Calculated properties

Formula & Symmetry & Case & Theory & Remark & Result & experimental value \\
\hline
NbIr3 & Pm-3m & - & vdW-DF & - & density of states within about 0.4 eV of the Fermi level 0.480 states/eV per atom & - \\
AgCu2SbTe4 & I-42m & I substituting for Te, 1 in 20 & GAM & - & density of states within about 0.4 eV of the Fermi level 0.442 states/eV per atom & - \\
Y2InSn2 & P4/mbm & neutral Y_In defect, 30-atom supercell, elemental reference states & PET-OMat-S (machine-learned potential) & - & defect formation energy -1.45 eV & - \\
FrTl2Cl3 & I4/mmm & - & rev-vdW-DF2 & - & hole mass (harmonic mean over directions) 0.879 m_e & - \\
GaS (gallium(II) sulfide) & C2/m & isolated sheet, 1 layer thick & LDA & - & mean electron mass 0.29 electron masses & - \\
Al8N2P4SbAs & Amm2 & - & PET-OMAD-S (machine-learned potential) & - & bulk modulus 87 GPa & - \\
La2AsTe & P4/mmm & - & PBEsol & - & density of states within about 0.4 eV of the Fermi level 0.467 states/eV per atom & - \\
Nb4VW3 & Cmmm & - & PBEsol & - & density of states within about 0.4 eV of the Fermi level 0.949 states/eV per atom; shear modulus (Hill average) 58.51 GPa; Young's modulus (Hill average) 161.9 GPa; highest zone-centre vibration of the computed cell 272.8 cm⁻¹; energy of mixing from V5W3 and Nb5W3 in the Cmmm structure 27.20 meV/atom; Poisson's ratio (Hill average) 0.383 & - \\
WRhPtNi & I-4m2 & - & MACE-MPA-0 (machine-learned potential) & - & lowest optical phonon at the zone centre (negative if imaginary) 123.3 cm⁻¹ & - \\
ScHf4Zn5 & P4/mmm & - & r²SCAN+SOC & - & density of states within about 0.2 eV of the Fermi level 0.469 states/eV per atom & - \\
Y3MnAl3Si2 & P-62m & - & r²SCAN & not the ground state; doubtful & bulk modulus 90 GPa & - \\
CoSb2O6 (cobalt antimonate) & P-31m & neutral V_Sb defect, 27-atom supercell & B3PW91 & not the ground state & calculated widest gap near the Fermi level 0.944 eV; calculated gap between filled and empty levels 0.000 eV; net spin moment of the cell 10 μB; largest spin moment on one atom 2.641 μB & undoped CoSb2O6 (P42/mnm): optical gap = 1.82 eV (powder, UV-visible spectroscopy) \\
La2RhAs2 & P63/mmc & - & rev-vdW-DF2 & - & density of states within about 0.2 eV of the Fermi level 0.683 states/eV per atom & - \\
MgPdO3 & R-3 & - & MACE-MPA-0 (machine-learned potential) & - & volume 10.9 Å³ per atom & - \\
CeCuAl & P-62m & neutral V_Cu defect (next to 3 Al and 6 Ce), 27-atom supercell & PBEsol & - & density of states within about 0.4 eV of the Fermi level 2.867 states/eV per atom; spin polarisation near the Fermi level 35.46 %; net spin moment of the cell 4.689 μB; largest spin moment on one atom 0.533 μB & - \\
Hf2Mn3Ge & R-3m & neutral V_Hf defect, 24-atom supercell, elemental reference states & TM & doubtful: it includes the strain energy of another functional's geometry & defect formation energy 4.20 eV & - \\
Zr2Ru3PdSi3 & Amm2 & (010) facet, 10.9 Å thick film & HSE06 & - & density of states within about 0.2 eV of the Fermi level 0.442 states/eV per atom & - \\
Co5Pt2 & C2/m & (001) facet, 11.4 Å thick film & r²SCAN & - & work function 4.57 eV & - \\
W2B3 & Imm2 & (010) facet, 12.3 Å thick film & HSE06 & - & calculated band gap 0.00 eV & - \\
K2CdGeSe4 & I-42m & (100) facet, 4.0 Å thick film & MACE-MPA-0 (machine-learned potential) & - & surface energy 0.20 J/m² & - \\
Ag3AsSe4 & Pmn21 & (100) surface, 4.0 Å film & r²SCAN & - & surface energy 0.39 J/m² & - \\
Pt2AuSn4 & R-3m & - & r²SCAN+SOC & - & density of states within about 0.4 eV of the Fermi level 0.323 states/eV per atom & - \\
Y2SnC & P6_3/mmc & (11-20) facet, 9.0 Å thick film & PBEsol & - & work function 2.85 eV & - \\
TaWGeSi3 & P4mm & Nb_W defect, 1 out of 4 & r²SCAN & - & lattice constant a 3.275 Å; lattice constant c 8.106 Å; mean distance from the doped site to its 10 nearest neighbours 2.694 Å; change in volume per atom 1.001 % & - \\